Computed values

NbVN2 (P-6) by DFT-PBE -> density of states within about 0.4 eV of the Fermi level 0.175 states/eV per atom
Al1 Cu1 Mn1 Zn1 (P4mm, No. 99) by DFT-PBEsol -> calculated band gap 0.0 eV
In2AlN3 (I-4m2) by DFT-PBE -> calculated band gap 0.4 eV
antiperovskite MgCNi<sub>3</sub> by DFT-PBE -> lattice constant a 3.820 Å, density 6.329 g/cm³, mean distance to the nearest neighbour 2.068 Å, shortest distance from Ni to its first shell of neighbours 1.910 Å, longest distance from Ni to its first shell of neighbours 1.910 Å; vs experiment: a = 3.812 Å (powder)
Cd3 S1 Se1 Te1 (P3m1, No. 156) by DFT-r2SCAN -> bulk modulus 49 GPa
Ba1 Cd1 Pt1 (P-6m2, No. 187) by DFT-PBE -> density of states within about 0.2 eV of the Fermi level 0.364 states/eV per atom, mean Fermi velocity 5.824 10⁵ m/s, shear modulus (Hill average) 9.83 GPa, Young's modulus (Hill average) 27.47 GPa, elastic constant C11 74.08 GPa, elastic constant C12 67.20 GPa
Pb1 Se4 Sn1 Zn1 (I-4, No. 82), +1% [001] uniaxial strain by DFT-r2SCAN -> lattice constant a 5.668 Å, lattice constant c 13.79 Å, density 5.301 g/cm³, mean distance to the nearest neighbour 2.565 Å, shortest distance from Zn to its first shell of neighbours 2.488 Å, longest distance from Zn to its first shell of neighbours 2.488 Å
Hg4 Se1 Te3 (R3m, No. 160), +0.5% [0001] uniaxial strain by DFT-PBE -> mean transverse strain -0.135 %
Ag3As (Pmm2), -1% biaxial strain in the (001) plane by DFT-PBEsol -> calculated band gap 0.0 eV
MnI2, sheet, on the lattice of CrI2 by DFT-PBE -> electron effective mass 0.84 electron masses
Cd1 O2 Zn1 (P3m1, No. 156), keeping the MgZnO<sub>2</sub> lattice by MACE-MPA-0 (machine-learned potential) -> elastic constant C11 218.3 GPa, elastic constant C12 214.3 GPa, elastic constant C13 207.8 GPa, elastic constant C33 253.7 GPa, elastic constant C44 -8.57 GPa
Cl8 Nb1 Sb1 (Cmmm, No. 65) by PBE+D3(BJ) -> hole mass (harmonic mean over directions) 0.771 m_e